Computed values

formula & symmetry & case & experiment & theory & remark & result \\
\hline
trigonal AsGa$_{3}$P$_{2}$(11$\bar{2}$0) surface & P3m1, no. 156 & 7.8 Å film & - & HSE06@PBE & - & calculated band gap 1.77 eV \\
monoclinic PdPtSi & C2/m, no. 12 & Zn atom occupying a Pd lattice site, 1 in 8 & - & LAK & doubtful: it includes the strain energy of another functional's geometry & substitution energy 1.12 eV \\
rhombohedral MnS (manganese monosulfide) & R$\bar{3}$m, no. 166 & neutral S monovacancy, 28-atom cell, Mn-rich & - & SevenNet-l3i5 (machine-learned potential) & doubtful & formation energy 1.36 eV \\
rhombohedral C$_{3}$GeSn$_{4}$ & R3m, no. 160 & - & - & r2SCAN+SOC & - & density of states within about 0.4 eV of the Fermi level 0.128 states/eV per atom \\
M'-yttrium tantalate & - & - & a = 5.109, c = 5.296 Å (powder, synchrotron X-ray diffraction, on the paper's own axes); YTaO4 (M' monoclinic, P2/c): density = 7.55 g/cm³ (lightly doped phosphor) & PBEsol & - & lattice constant a 5.100 Å; lattice constant b 5.412 Å; lattice constant c 5.281 Å; density 7.660 g/cm³; mean distance to the nearest neighbour 1.977 Å; β of the conventional cell 96.72 ° \\
hexagonal BiNa$_{6}$Sb & P$\bar{6}$m2, no. 187 & neutral O in an interstitial position, 24-atom cell, from the pure elements & - & PBEsol & - & formation energy -2.14 eV \\
orthorhombic Al$_{2}$GaNP$_{2}$(100) surface & Imm2, no. 44 & 9.0 Å film & - & r2SCAN & doubtful: it includes the strain energy of another functional's geometry & surface energy 0.97 J/m² \\
cubic Co (cobalt) & Fm$\bar{3}$m, no. 225 & (111) face, 16.2 Å film & - & r2SCAN & - & net magnetic moment 1.81 μB per atom \\
MoRu2Ir2Al4 & P3m1 & - & - & LDA & - & density of states within about 0.4 eV of the Fermi level 0.736 states/eV per atom \\
cubic Ti (titanium) & Fm$\bar{3}$m, no. 225 & - & Ti (P63/mmc): volume = 17.66 Å³/atom (diffraction) & PBEsol & - & volume 16.7 Å³ per atom \\
corundum-type indium sesquioxide(0001) surface & - & 9.6 Å film & In2O3 (Ia-3): ionisation energy = 8.15 eV & rSCAN & - & ionization potential 6.70 eV \\
α-PbO2-type germanium oxide(100) surface & Pbcn, no. 60 & 4.3 Å film & - & LDA & - & ionization potential 8.47 eV \\
TaSiAs & P4/nmm & neutral H interstitial, 24-atom cell & - & PBE & - & density of states within about 0.4 eV of the Fermi level 0.259 states/eV per atom \\
monoclinic N$_{6}$Ti$_{5}$Zr(100) surface & C2/m, no. 12 & 13.0 Å film & - & PBE & - & density of states within about 0.2 eV of the Fermi level 0.447 states/eV per atom \\
ZnO & P42/mnm & (100) surface, 11.0 Å film & - & PBEsol & - & mean distance to the nearest neighbour 1.905 Å; distance between the film's outermost nuclei 8.901 Å; shortest distance between two atoms 1.849 Å \\
monoclinic ordered ZrSnS$_{2.5}$Se$_{1.5}$ & Pm, no. 6 & - & - & PET-OMAD-S+D3(BJ) (machine-learned potential) & - & bulk modulus 44 GPa \\